First-principles data

According to DFT (r2SCAN), KLiTe₂ [P6₃/mmc, #194] (pressurized to 1.5 GPa) has a volume of 33 Å³/atom.
At the DFT-PBEsol level, NiRhAl2 [P4/mmm] shows a volume of 12 Å³/atom.
At the DFT-PBEsol level, MgZnO2 [P3m1] (+3% uniaxial strain along [0001]) shows a volume of 12 Å³/atom.
As measured, GeO2 (P3221) has a volume of 13.53 Å³/atom (diffraction). According to rigid-ion Morse (force field), quartz-type GeO₂ has a volume of 17 Å³/atom.
At the DFT (LDA) level, In2GaAlO6 [R3] shows a volume of 11 Å³/atom.
At the EAM (force field) level, Fe₂CoPd [P4/mmm, #123] (under biaxial strain of -1.2% in the (001) plane) shows a volume of 12 Å³/atom.
At the DFT-PBEsol level, Sn₂HfTiO₆ [I4mm, #107] shows a volume of 13 Å³/atom.
According to GFN1-xTB (tight binding), 2H-SiGe (under biaxial strain of +2.4% in the (112̄0) plane) has a volume of 24 Å³/atom.
At the PET-MAD-S 1.6 (machine-learned potential) level, GeSc₂Te₄ [R3̄m, #166] shows a volume of 33 Å³/atom.
In the lab, Au2S (Pn-3m) at ambient pressure shows a volume of 21.09 Å³/atom (diffraction). At the DFT-PBEsol level, Au₂S [Pn3̄m, #224] (pressurized to 6 GPa) (remark: doubtful) shows a volume of 23 Å³/atom.
At the DFT-PBEsol level, CoPd₃Ge₂Si₂ [Pm, #6] (pressurized to 6 GPa) shows a volume of 14 Å³/atom.
According to GFN1-xTB (tight binding), wurtzite BeSe (under biaxial strain of +1.5% in the (0001) plane) has a volume of 17 Å³/atom.
According to DFT-PBE, Sr₂TiSnO₆ [Fm3̄m, #225] has a volume of 13 Å³/atom.
At the DFT-PBE level, LiAsF₆ [R3̄, #148] shows a volume of 13 Å³/atom.
According to DFT (r2SCAN), HfGeSi₂O₈ [I4̄m2, #119] has a volume of 10 Å³/atom.
According to DFT-PBE, NiCu₂Al [P2/m, #10] (under biaxial strain of +1% in the (001) plane) has a volume of 12 Å³/atom.
According to GFN1-xTB (tight binding), Al3P2As [P3m1] (-1.6% biaxial strain in the (0001) plane) has a volume of 21 Å³/atom.
Experimentally, unstrained GdScO3 (Pnma) has a volume of 12.47 Å³/atom (diffraction). At the PET-OMat-S (machine-learned potential) level, orthorhombic GdScO₃ (+0.8% uniaxial strain parallel to [010]) shows a volume of 13 Å³/atom.
Experiment gives Bi2Se3 (R-3m) at ambient pressure a volume of 28.38 Å³/atom (diffraction). At the PBE+D3(BJ) level, rhombohedral Bi2Se3 [R-3m] (at 3 GPa) shows a volume of 26 Å³/atom.
At the MACE-MPA-0+D3(BJ) (machine-learned potential) level, BaSc2TiO6 [R32] shows a volume of 13 Å³/atom.
At the rigid-ion Morse (force field) level, Zn₂SnGeO₆ [R3, #146] (under biaxial strain of +1.5% in the (101̄0) plane) shows a volume of 10 Å³/atom.
As measured, unstrained SiC (R3m) has a volume of 10.33 Å³/atom (diffraction). At the DFT-PBE level, SiC [Pmm2, #25] (under biaxial strain of +2.4% in the (010) plane) shows a volume of 11 Å³/atom.
At the MACE-MPA-0 (machine-learned potential) level, CrFeCoNi [Pmm2, #25] shows a volume of 11 Å³/atom.
According to DFT-PBE, NaLaHf₂O₆ [P4/mmm, #123] (pressurized to 12 GPa) has a volume of 13 Å³/atom.